Within hybrid DFT (HSE06), Sr(OH)2 (space group Pnma) is found to have a computed band gap of 5.84 eV.
Within rVV10, Fe₂Ca₃Si₃O₁₂ garnet is found to have an average volume per atom of 11.3 Å3/atom. Experiment gives it a volume of 10.98 Å³/atom (350 K, diffraction).